## monoclinic KCuPdSe5 (space group P21/m)
HSE06 hybrid DFT results
calculated bandgap energy: 1.79 eV

## orthorhombic YRhGe (1 0 1) (space group Pnma)
r2SCAN meta-GGA results
r2SCAN energy change on adsorption of H2 without dissociation: -0.18 eV

## CaCu5-type GdFe5 (space group P6/mmm)
r2SCAN meta-GGA results
average volume per atom: 15.1 Å^3/atom
experiment: volume = 14.36 Å³/atom (diffraction)

## Sc4Pd3Cu (space group P4/mmm)
r2SCAN meta-GGA results
net spin moment: 0.00 Bohr magnetons per atom

## orthorhombic Nb4GaB (space group Cmcm)
r2SCAN meta-GGA results
average volume per atom: 15.2 Å^3/atom

## monoclinic Sc2V2O7 (space group C2/m)
r2SCAN+U+rVV10 results
heat of formation: -3.11 eV atom⁻¹

## chalcopyrite cadmium germanium phosphide
HSE06 hybrid DFT results
calculated bandgap energy: 1.74 eV
experiment: band gap = 1.8 eV

## tetragonal Ca4Bi2O (space group I4/mmm)
HSE06 with spin-orbit coupling results
difference between the direct and fundamental band gaps (HSE06+SOC): 0.34 eV
SOC-induced band gap narrowing (HSE06): 0.57 eV

## monoclinic Fe2Pd5 (space group C2/c)
r2SCAN meta-GGA results
maximum local moment m_max: 3.48 μB
saturation magnetization: 0.96 T
spin polarization ratio at the Fermi energy (absolute value): 66 %
E(lowest non-FM order) − E(FM): 47 meV per magnetic atom

## monoclinic Sc5Te6 (1 0 -1) (space group C2/m)
r2SCAN+rVV10 results
vacuum work function: 3.67 eV

## orthorhombic Zr2Ti3Ge4 (space group Pnma)
r2SCAN meta-GGA results
D_calc: 6.67 g/cm3
energy relative to competing phases: -84 meV per atom
cohesive energy Ec: 5.44 eV atom⁻¹
DOS at the Fermi level: 0.51 per eV per atom

## tetragonal Pb3Ti2O7 (space group I4/mmm)
vdW-DF-cx results
heat of formation: -2.19 eV atom⁻¹